First-principles data

formula; space group; case; theory; remark; atomic volume [Å³ per atom]; experiment
orthorhombic perovskite BTO; -; uniaxial [001] strain of +1.5%; rigid-ion Morse (force field); doubtful; 12.9; unstrained BaTiO3 (Amm2): volume = 12.87 Å³/atom (diffraction)
BaCdSb2; I4/mmm; -; PBEsol; -; 30.7; -
CSi3; P3m1; -; LDA; -; 14.3; -
W3MoSe3Te5; Pm; uniaxial [010] strain of +1.6%; r2SCAN+D3(BJ); -; 24.3; -
wurtzite MgO; P63mc; -; SCAN; -; 11.7; MgO (Fm-3m): volume = 9.34 Å³/atom (diffraction)
cubic CsPbBr3; Pm-3m; -; PBE+D3; -; 41.7; volume = 40.45 Å³/atom (diffraction)
3R-molybdenum disulphide; R3m; -; PBE+D3(BJ); -; 17.2; volume = 17.68 Å³/atom (diffraction)
barium; P6_3/mmc; -; CHGNet 0.3.0 (machine-learned potential); -; 64.0; Ba (Im-3m): volume = 63.44 Å³/atom (300 K, diffraction)
NaBiS2; R-3m; +1.6% biaxial strain in the (0001) plane; PBEsol; -; 23.9; -
Mn3PtO; P-4m2; -; MACE-MPA-0 (machine-learned potential); doubtful; 15.3; -
MnZn3SeTe3; Amm2; at 2 GPa; PBEsol; -; 25.9; -
lithium hexafluoromanganate(IV); P4_2/mnm; -; MACE-MPA-0 (machine-learned potential); -; 10.9; Li2MnF6 (P-3m1): volume = 10.44 Å³/atom (diffraction)
In3AlP2Sb2; R3m; uniaxial [11-20] strain of +1%; SevenNet-l3i5+D3(BJ) (machine-learned potential); -; 28.5; -
manganese selenide; I-4m2; +1% (110) biaxial strain; LDA; -; 21.6; unstrained MnSe (P63mc): volume = 24.70 Å³/atom (diffraction)
half-Heusler IrMnSb; F-43m; +2.25% biaxial strain in the (111) plane; MACE-MPA-0 (machine-learned potential); -; 19.5; -
GeSi2O6; C222; +3% (001) biaxial strain; rigid-ion Morse (force field); -; 15.2; -